First-principles data

SnSi5C6 (#156), +4.5% uniaxial deformation along [0001], cell otherwise fixed by PBEsol => average distance from each atom to its closest neighbor 1.943 Å, d_min(Si–first shell) 1.897 Å, maximum distance from Si to its first-shell neighbors 1.959 Å
Pb5Li18Si3 (#156) by PET-OMat-S (machine-learned potential) => ΔHf -0.2 eV/atom
ScSbSTe2 (R3m) by PBE+D3(BJ) => me* 0.97 m_0
NbHfC2 (#69) by PET-OMat-S (machine-learned potential) => shear modulus (VRH average) 173.9 GPa, Young's modulus (Voigt–Reuss–Hill average) 425.8 GPa, frequency of the highest optical mode at Γ in the computed cell 657.0 cm^-1, ΔE vs. Pmmn order -0.952 meV atom⁻¹
ordered W0.75Mo0.25S2 (#44), +1.5% (010) biaxial strain by LDA (remark: doubtful) => me* 0.57 m_0
NiPt2Fe (#65), +2% (001) biaxial strain by PBE => calculated Eg 0.0 eV
Ga4As3Bi (Pmm2), -1.5% biaxial strain in the (001) plane by LAK => near-Fermi-level density of states (DOS, window half-width ≈ 0.2 eV) 0.005 states/eV per atom
rock salt lanthanum monoantimonide (#225) by rSCAN (remark: doubtful) => near-Fermi-level density of states (DOS, window half-width ≈ 0.2 eV) 0.081 states/eV per atom
Cd4Zn2S3Se3 (P3m1) by Stillinger-Weber (force field) => cell volume per atom 25 Å3/atom
lithium iron(II) phosphate (LiFePO4) (#62), +1.6% (100) biaxial strain by PBE (remark: not the ground state) => maximum site-projected spin moment 3.604 μ_B, strain-induced change in total energy 2.449 meV atom⁻¹, average of the two in-plane principal stresses (tension taken as positive) 2.560 GPa [experiment: unstrained LiFePO4 (Pnma): ordered moment 4.09 μB (for Fe)]
PtHfS2Se2 (#12), same cell size and shape as TiPtS2Se2 by PBE+D3(BJ) (remark: doubtful) => near-Fermi-level density of states (DOS, window half-width ≈ 0.2 eV) 0.116 states/eV per atom
BiCdS2Cl (#62), -2% (100) biaxial strain by HSE06@PBE => calculated Eg^dir 2.997 eV
GaInNSb (#26), uniaxial strain ∥ [001]: -2% by LDA => near-Fermi-level density of states (DOS, window half-width ≈ 0.2 eV) 0.123 states/eV per atom, strain-induced change in total energy 3.118 meV atom⁻¹, σ_uniaxial (tensile > 0) -2.394 GPa
SrZrTe6, sheet, +0.75% biaxial strain in its plane by PET-OMat-S (machine-learned potential) => strain-induced change in total energy 1.431 meV atom⁻¹, average in-plane stress (tensile positive) 1.257 N/m
W2Zr (#227), -3.6% (001) biaxial strain by r2SCAN => near-Fermi-level density of states (DOS, window half-width ≈ 0.2 eV) 0.425 states/eV per atom, strain-induced change in total energy 52.87 meV atom⁻¹, average of the two in-plane principal stresses (tension taken as positive) -13.12 GPa
CoNiGeSi (P21) by PBE => d_min(Co–first shell) 2.312 Å, maximum distance from Co to its first-shell neighbors 2.885 Å